Calculated properties

When TiBi2O5 (Cmc2_1) is calculated with r2SCAN, the bulk over shear modulus is 1.02, the longitudinal sound speed is 3.54 km/s, the transverse sound speed is 2.31 km/s, the mean sound speed is 2.53 km/s, the Debye temperature is 302 K and the minimum lattice thermal conductivity is 0.73 W/(m K).

When YPdGe2 (Immm) is calculated with r2SCAN, the mean interband ε2 from 800 to 2500 nm is 28.

When SnIn2Br2Cl2 (C2/m) is calculated with r²SCAN+rVV10, the mean Bader charge (In) is 0.76 e, the mean Bader charge (Sn) is 1.28 e, the mean Bader charge (Br) is -0.67 e and the mean Bader charge (Cl) is -0.73 e.

We ran r2SCAN on Pd2VNb (P4/mmm) and found that its colour CIELAB (L*) is 81, its colour CIELAB (a*) is 2, its colour CIELAB (b*) is 5 and its colour CIELAB (C*) is 5.

We ran r2SCAN on InRh2La2 (Immm) and found that its mean Bader charge (La) is 1.34 e, its mean Bader charge (Rh) is -1.24 e and its mean Bader charge (In) is -0.22 e.

When Pr2Li2Ge3 (Cmcm) is calculated with r2SCAN, the volume is 21.0 Å³/atom. Experiment gives it a volume of 20.53 Å³/atom (200 K, diffraction).

We ran r²SCAN+rVV10 shifted to the HSE06 gap on ThCeCa2P4 (P2/m) and found that its refractive index at 589 nm (at 8° from c) is 3.08, its refractive index at 589 nm (along b) is 3.19 and its refractive index at 589 nm (nearly perpendicular to the bc plane) is 3.13.

When Rb4P3 (Cmcm) is calculated with r²SCAN+rVV10, the nearest neighbours (P–P) is 2.18 Å and the nearest neighbours (Rb–P) is 3.44 Å.

When VCrTlCl6 (P-31c) is calculated with HSE06, the calculated band gap is 1.79 eV.

When K2TlPuO6 (Fm-3m) is calculated with r2SCAN, the mean electron mass is 1.10 m_e.

We ran HSE06 on In2BaP2 (P6_3/mmc) and found that its calculated band gap is 0.79 eV.

We ran r²SCAN+rVV10 on C30H32N2O8 (P-1) and found that its energy above hull is 203 meV/atom, its cohesive energy is 4.94 eV/atom and its density is 1.44 g/cm³.

When Rb8I3BrCl4 (R-3m) is calculated with r²SCAN+SOC, the valence spin splitting is 0.00 meV, the valence spin splitting coefficient α is 0.00 eV Å, the conduction spin splitting is 0.00 meV and the conduction spin splitting coefficient α is 0.00 eV Å.

We ran r2SCAN on BiGeF7 (P21) and found that its shear modulus is 28.9 GPa, its Young's modulus is 70.4 GPa, its Poisson ratio is 0.22, its density is 5.44 g/cm³, its hydrostatic bulk modulus is 38.6 GPa and its universal anisotropy index is 2.2.

We ran r2SCAN on PdCoY3 (P2_1/m) and found that its elastic constant (C11) is 85.7 GPa, its elastic constant (C12) is 59.2 GPa, its elastic constant (C13) is 51.3 GPa, its elastic constant (C22) is 102 GPa, its elastic constant (C23) is 46.5 GPa and its elastic constant (C33) is 56.2 GPa.

When NiSc2B6 (Pbam) is calculated with r2SCAN, the interband ε2 (3 eV) is 12 and the interband ε2 (5 eV) is 7.7.

We ran r2SCAN on MoNb (Pm-3m) and found that its interband ε2 (3 eV) is 21 and its interband ε2 (5 eV) is 21.

We ran r2SCAN on Ba3TiIr2O9 (P63/mmc) and found that its bulk modulus is 151 GPa.

We ran r2SCAN on AlCuZr4 (I422) and found that its field gradient Vzz (Zr) is 7.97 ×10²¹ V/m², its field gradient's asymmetry (Zr) is 0.92, its quadrupole coupling size (Zr) is 33.9 MHz, its highest NQR line (Zr) is 9.09 MHz, its field gradient Vzz (Cu) is 3.00 ×10²¹ V/m² and its field gradient's asymmetry (Cu) is 0.00.

We ran r2SCAN on Ga11Ni6La5 (Cmmm) and found that its resistivity times mean free path along worst axis is 73.4 ×10⁻¹⁶ Ω m².

We ran r2SCAN on La3Pt2Zn4 (C2/m) and found that its mean Bader basin volume (La) is 22.3 Å³, its mean Bader basin volume (Pt) is 28.5 Å³ and its mean Bader basin volume (Zn) is 19.5 Å³.

We ran r²SCAN+rVV10 on Cr2HgO7 (P3_2) and found that its nearest neighbours (Cr–O) is 1.58 Å and its nearest neighbours (Hg–O) is 2.03 Å.

We ran r2SCAN on InCuY2 (P4/mmm) and found that its absorption of a small sphere in water (400 to 700 nm) is 16 μm²/μm³ and its absorption of a small sphere in water (700 to 1350 nm) is 6.1 μm²/μm³.

We ran r2SCAN on RhPt4Cu3 (I4/mmm) and found that its interband ε2 (3 eV) is 12 and its interband ε2 (5 eV) is 4.6.